Within r2SCAN, Ta2Mo2C3 (space group R-3m) is found to have a shear modulus of 144 GPa and a Young's modulus of 372 GPa.
Within r²SCAN+rVV10, Cu$_2$SrO$_2$ (space group I4$_1$/amd) is found to have a shear modulus of 30 GPa and a Young's modulus of 82 GPa.
RhCrGe (space group P$\bar{6}$2m) was studied in r2SCAN, where its shear modulus equals 71 GPa and its Young's modulus equals 186 GPa.
Within r²SCAN+U, FeMoF6 (space group P2/c) is found to have a shear modulus of 28 GPa and a Young's modulus of 71 GPa.
Within r2SCAN, Al$_{12}$Ni$_7$Be$_2$YNa$_2$O$_{36}$ (space group Pm) is found to have a shear modulus of 119 GPa and a Young's modulus of 295 GPa.
Within r2SCAN, GaBe$_2$Ni$_4$Mn (space group P4/mmm) is found to have a shear modulus of 104 GPa and a Young's modulus of 261 GPa.
Within r2SCAN, HfO2 (space group Pca21) is found to have a shear modulus of 119 GPa and a Young's modulus of 302 GPa. When HfO2 (P21/c) is measured, the shear modulus is 109.2 GPa (powder, sonic resonance at room temperature). When HfO2 (monoclinic, P21/c) is measured, the Young's modulus is 240 GPa (298 K).
Within r²SCAN+U, Cu15Fe3Sc16AlTiO38N (space group Cm) is found to have a shear modulus of 49 GPa and a Young's modulus of 134 GPa.
MgMnGe2O6 (space group P-3m1) was studied in r²SCAN+U, where its shear modulus equals 63 GPa and its Young's modulus equals 168 GPa.
Within r²SCAN+rVV10, Sb$_2$B$_3$N$_3$Te$_2$S (space group P321) is found to have a shear modulus of 30 GPa and a Young's modulus of 77 GPa.
Ti5VCrBi (space group Amm2) was studied in r2SCAN, where its shear modulus equals 45 GPa and its Young's modulus equals 118 GPa.
Within r²SCAN+U, Ga$_4$Sc$_2$FeCu$_5$O$_{13}$ (space group P$\bar{6}$m2) is found to have a shear modulus of 53 GPa and a Young's modulus of 144 GPa.
thortveitite-type Sc$_2$Si$_2$O$_7$ was studied in r2SCAN, where its shear modulus equals 78 GPa and its Young's modulus equals 204 GPa. In the lab, it shows a Young's modulus of 229 GPa (beta (type C), ceramic, 300 K, nanoindentation).
Li$_3$Be$_2$PO$_4$F$_4$ (space group I$\bar{4}$) was studied in r2SCAN, where its shear modulus equals 31 GPa and its Young's modulus equals 79 GPa.
MnFe3Al8 (space group P4/mmm) was studied in r2SCAN, where its shear modulus equals 113.3 GPa and its Young's modulus equals 271 GPa.
TiAlYSrO$_6$ (space group Pc) was studied in r2SCAN, where its shear modulus equals 110 GPa and its Young's modulus equals 279 GPa.
Within r2SCAN, ZrCa$_2$O$_4$ (space group P2$_1$/c) is found to have a shear modulus of 60 GPa and a Young's modulus of 156 GPa.
MgCaSi (space group F$\bar{4}$3m) was studied in r2SCAN, where its shear modulus equals 32 GPa and its Young's modulus equals 78 GPa.
Within PBEsol, Ni$_2$Sc$_5$Sb (space group I4/mcm) is found to have a shear modulus of 24 GPa and a Young's modulus of 65 GPa.
ordered PaSe$_{0.8}$S$_{0.2}$ (space group R$\bar{3}$m) (spin-unpolarized) was studied in r2SCAN, where its shear modulus equals 41.6 GPa and its Young's modulus equals 112 GPa.
Within r2SCAN, CrLiO$_3$ (space group R3c) is found to have a shear modulus of 34 GPa and a Young's modulus of 90 GPa.
RhSCl (space group F$\bar{4}$3m) was studied in r2SCAN, where its shear modulus equals 19 GPa and its Young's modulus equals 50 GPa.
ScLiTe$_2$ (space group R$\bar{3}$m) was studied in r2SCAN, where its shear modulus equals 24 GPa and its Young's modulus equals 58 GPa.
Within r2SCAN, Fr2CsScF6 (space group Fm-3m) is found to have a shear modulus of 10 GPa and a Young's modulus of 27 GPa.